First-principles data

| formula | space group | system | functional | remark | result | observed |
|---|---|---|---|---|---|---|
| Rb₂TlInBr₄ | P2/m, #10 | - | optB88-vdW | - | average volume per atom 39.1 Å^3/atom | - |
| hcp Li | - | - | PET-OMAD-S (machine-learned potential) | - | second-order elastic constant C44 4.72 GPa; Poisson's ratio from the Hill-averaged bulk and shear moduli 0.344; speed of sound (longitudinal, polycrystalline) 5.756 km/s; isotropic aggregate V_S 2.810 km/s; Debye temperature Θ_D from the average sound velocity 344.7 K | Debye temperature 355 K (hcp, calorimetric, low-temperature limit); Li (Im-3m): longitudinal speed of sound 6.033 km/s, transverse speed of sound 2.3 km/s (polycrystal, 295 K, ultrasonic pulse-echo); Li (bcc, Im-3m): Poisson's ratio 0.36 |
| Cd3HgSb4As4 | R3m | +1.5% biaxial strain in the (0001) plane | HSE | doubtful | elastic strain energy 2.511 meV/atom | - |
| MgZn₃S₃Te | P3m1, #156 | - | BEEF-vdW | - | conduction-band effective mass 0.16 m0 | - |
| ScHfTaO₆ | P4₂nm, #102 | [100] axis strained by +4.5%, remaining dimensions unchanged | r²SCAN | - | mean nearest-neighbour distance 2.033 Å; shortest Sc nearest-neighbour distance 2.136 Å; longest Sc–neighbour distance in the first coordination sphere 2.162 Å | - |
| TiCu₃Al₂ | P4/mmm, #123 | - | r²SCAN | - | second-order elastic constant C13 118.2 GPa; second-order elastic constant C33 176.7 GPa; second-order elastic constant C44 111.5 GPa; maximum atom-resolved spin moment 0.719 μB; Poisson's ratio from the Hill-averaged bulk and shear moduli 0.279; speed of sound (longitudinal, polycrystalline) 6.214 km/s | - |
| ordered Mg₀.₇₅Hg₀.₂₅Se | P4̄3m, #215 | (111)-plane biaxial strain: +1.6% | r²SCAN | - | calculated VBM–CBM gap 1.66 eV | - |
| Be₅Pt | F4̄3m, #216 | [001], [110] shear strain component = +3.38% | SevenNet-l3i5 (machine-learned potential) | - | elastic strain energy 2.783 meV/atom; shear stress 2.961 GPa | - |
| Ti3Nb3Al2C4 | P-3m1 | - | GGA-PBEsol | - | ρ(300 K) 32.0 micro-ohm cm | - |
| ZnSbO₂F | P2₁/m, #11 | - | DFT-LDA | doubtful: it includes the strain energy of another functional's geometry | formation energy per atom -1.89 eV/atom | - |
| Ba₂ScAsS₅O | I4mm, #107 | - | SCAN | doubtful: it includes the strain energy of another functional's geometry | mixing energy relative to Ba₂ScAsO₆ and Ba₂ScAsS₆ in the Fm3̄m structure 42.88 meV/atom | - |
| CdPtAl₅ | P4/mmm, #123 | - | DFT-LDA | - | formation energy per atom -0.26 eV/atom | - |